When a neutral Zn vacancy in ScHfRhZn in F-43m (32-atom cell) is calculated with HSE06, the electronic DOS in a window of about ±0.4 eV centered on the Fermi energy is 0.446 states/eV per atom.
We ran GGA-PBEsol on a neutral Ni-on-Pt antisite (NiPt) (site 1 of 2) in Ni12Pt3Fe in I4/mmm (32-atom host supercell) and found that its electronic DOS in a window of about ±0.4 eV centered on the Fermi energy is 1.355 states/eV per atom, its spin polarization P close to the Fermi level is -53.09 %, its net spin magnetisation per cell is 23.55 μB and its max. atomic spin moment m_s is 2.919 μB.
When Cu4O3 in I4_1/amd is calculated with vdW-DF-cx, the electronic DOS in a window of about ±0.4 eV centered on the Fermi energy is 0.477 states/eV per atom, the spin polarization P close to the Fermi level is 2.50 % and the max. atomic spin moment m_s is 0.162 μB. Experimentally, it has an ordered moment of 0.46 μB (for Cu, on Cu²⁺, the only magnetic site, by neutron diffraction, on a natural single crystal).
We ran HSE06 on a neutral Co vacancy (8-fold site) in Fe5Co2Ni in Pm (32-atom cell) and found that its electronic DOS in a window of about ±0.4 eV centered on the Fermi energy is 0.327 states/eV per atom, its spin polarization P close to the Fermi level is -33.82 %, its net spin magnetisation per cell is 74.97 μB and its max. atomic spin moment m_s is 3.147 μB.
We ran r2SCAN+SOC on TiTa2HfSe8 in Cm and found that its electronic DOS in a window of about ±0.4 eV centered on the Fermi energy is 0.395 states/eV per atom.
When Ir3Ba2O9 in I23 is calculated with mBEEF, the electronic DOS in a window of about ±0.4 eV centered on the Fermi energy is 0.519 states/eV per atom.
When a Cu atom occupying an Ag lattice site (Cu(Ag)) in V3Ag2S6Te in P-62m (site fraction 1/6) is calculated with r2SCAN+SOC, the electronic DOS in a window of about ±0.4 eV centered on the Fermi energy is 0.445 states/eV per atom.
When Al8Ni in I4/mmm is calculated with HSE06, the electronic DOS in a window of about ±0.4 eV centered on the Fermi energy is 0.352 states/eV per atom.
We ran r²SCAN on ordered Sr0.75Ca0.25Al2 in Cm and found that its electronic DOS in a window of about ±0.4 eV centered on the Fermi energy is 0.462 states/eV per atom.
When an I atom occupying a Se lattice site (ISe) (site 3 of 3) in Mo3NbS2Se6 in P-6m2 (site fraction 1/18) is calculated with HSE06+D3(BJ), the electronic DOS in a window of about ±0.4 eV centered on the Fermi energy is 0.251 states/eV per atom.
When Rh2ScSi in I4/mmm is calculated with HSE06, the electronic DOS in a window of about ±0.4 eV centered on the Fermi energy is 0.218 states/eV per atom.
We ran r2SCAN+rVV10 on a Ta atom occupying a Zr lattice site (TaZr) (next to 12 Co, 1 Nb and 3 Zr) in Co8NbZr3 in R3m (x_Ta = 16.7%) and found that its electronic DOS in a window of about ±0.4 eV centered on the Fermi energy is 1.237 states/eV per atom.